formula & symmetry & system & functional & remark & theoretical E$_g$ (direct) [eV] & observed \\
\hline
Ba1 Cl2 & - & (10$\bar{1}$0)-oriented film, about 14 Å thick & PBEsol+SOC & - & 4.557 & - \\
Al1 As1 In1 P1 & Cc, monoclinic & (010) facet, 8.2 Å film & DFT (PBEsol) & - & 1.605 & - \\
Na1 P1 Zn1 & P4/nmm, tetragonal & - & HSEsol & - & 1.743 & - \\
r-BN & - & freestanding sheet, 1 layer & HSE06@PBE & - & 6.130 & BN (hexagonal (layered), P63/mmc): smallest direct gap 6.42 eV (film, 300 K, photocurrent excitation spectroscopy) \\
3R-MoSSe & - & - & LDA (VWN) & - & 1.646 & - \\
Ge1 Mg1 N2 & R$\bar{3}$m, rhombohedral & - & GLLB-SC & - & 4.615 & Ge1 Mg1 N2 (Pna21): band gap 4.28 eV (film, optical transmittance) \\
hexagonal Na$_3$Bi & P6$_3$/mmc, hexagonal & (0001) facet, 14.4 Å film & HSEsol & - & 0.453 & Na3Bi (P63/mmc): band gap 0.36 eV (film, 1 layer, 5 K, scanning tunnelling spectroscopy) \\
Mo1 S4 W1 & Cm, monoclinic & - & PBE0@PBE & - & 2.840 & Mo1 S4 W1 (alloy, P63/mmc): smallest direct gap 1.85 eV (photoluminescence) \\
Bi2 Sb2 Se3 Te3 & Cm, monoclinic & (010) facet, 6.3 Å film & DFT (PBE) & - & 0.710 & - \\
Ba1 N2 Si1 & Cmce, orthorhombic & (001) facet, 3.8 Å film & HSE06@PBE & - & 2.313 & bulk Ba1 N2 Si1 (Cmce): band gap 4.1 eV (powder, diffuse reflectance) \\
Al1 B1 N2 & R3m, rhombohedral & (11$\bar{2}$0) facet, 7.2 Å film & HSE06@PBE & - & 3.545 & - \\
tungstenite (WS$_2$) & P6$_3$/mmc, hexagonal & freestanding sheet, 3 layers & HSE06@PBE & - & 2.353 & WS2 (P63/mmc): smallest direct gap 1.97 eV (roughly, as the A exciton's energy, at an unstated temperature, by spectroscopic ellipsometry, on exfoliated multilayer flakes) \\
α-quartz GeO$_2$ & P3$_2$21, trigonal & (0001) facet, 5.7 Å film & DFT (LDA) & - & 1.834 & bulk GeO2 (hexagonal, quartz type, P3121): band gap 6.6 eV \\
diamond-cubic Ge & - & (001) facet, 4.3 Å film, hydrogen-capped & HSEsol & - & 2.905 & - \\
Cd3 Mg1 O6 Zn2 & P31m, trigonal & (10$\bar{1}$0) facet, 10.1 Å film & r2SCAN+D4 & - & 1.314 & - \\
tellurantimony (Sb$_2$Te$_3$) & - & freestanding sheet, 1 layer & r2SCAN+D3(BJ) & - & 1.077 & - \\
K2S & Fm-3m & (111) surface, 4.2 Å film & DFT (LDA) & - & 2.197 & - \\
HfZrO4 & I-4m2 & (100) surface, 6.0 Å film & HSE06@PBE & - & 5.820 & - \\
O4 Si1 Sn1 & P$\bar{4}$2$_1$m, tetragonal & (100) facet, 9.1 Å film & RPBE & - & 1.932 & - \\
H1 O3 P1 Sn1 & Cc, monoclinic & freestanding sheet, 2 layers & TPSS & - & 4.092 & - \\
HgZnS2 & P3m1 & (11-20) surface, 7.9 Å film & GLLB-SC & - & 2.870 & - \\
chalcopyrite ZnSnAs$_2$ & - & - & hybrid DFT (HSE06) & - & 0.714 & band gap 0.73 eV \\
Mg3 O5 Zn2 & C2/m, monoclinic & (100) facet, 17.3 Å film & DFT (r2SCAN) & doubtful: the gap is so narrow that the bands may be crossed or inverted & 0.029 & - \\
O2 Zr1 & - & (001)-oriented film, about 8 Å thick & DFT (PBEsol) & - & 3.051 & - \\